First-principles data

- Pb₂SSe in R3̄m, ε_biax = +1.5% in the (0001) plane, all other strains zero: HSE06@PBE calculated band gap 0.6 eV; vs measured: unstrained PbS0.5Se0.5 (alloy, Fm-3m): band gap 0.33 eV (300 K)
- HfZr₂TiO₈ in C222, (001) plane strained biaxially by +2.4%: PW91 calculated band gap 2.9 eV
- W₂MoReS₈ in P3m1: r2SCAN calculated band gap 0.0 eV
- Ni4B3 in Pnma, -1.6% biaxial strain in the (010) plane: PBEsol calculated band gap 0.0 eV